First-principles data

Compound  Symmetry  System  Theory  Computed band-gap energy [eV]  observed
Ba3NAs  Pm-3m  +1% uniaxial strain along [111]  DFT (LDA)  0.00  -
cubic CaSO4  F-43m, No. 216  at 3 GPa  PBEsol0  7.65  -
Sc2Ru3Ni3C2  P-4m2  -  DFT (LDA)  0.00  -
rhombohedral Ga3AlO6  R3, No. 146  +3% biaxial strain in the (0001) plane  DFT (LDA)  2.29  Al0.5Ga1.5O3 (alloy, monoclinic beta, C2/m): band gap = 5.15 eV (film, XPS energy loss onset)
PbS  Cmcm  -  rev-vdW-DF2  1.05  PbS (phase not stated): band gap = 0.41 eV (direct, bulk)
trigonal Sn4Se5Te3  P3m1, No. 156  on the lattice of W4Se5Te3  DFT-PBE  0.00  -
Pb3SnSe4  P4/mmm  +2.4% uniaxial strain along [110], other dimensions held  DFT-HSE06  0.45  -
monoclinic TiNbGe2Si2  C2, No. 5  -0.8% biaxial strain in the (100) plane  DFT-PBE  0.00  -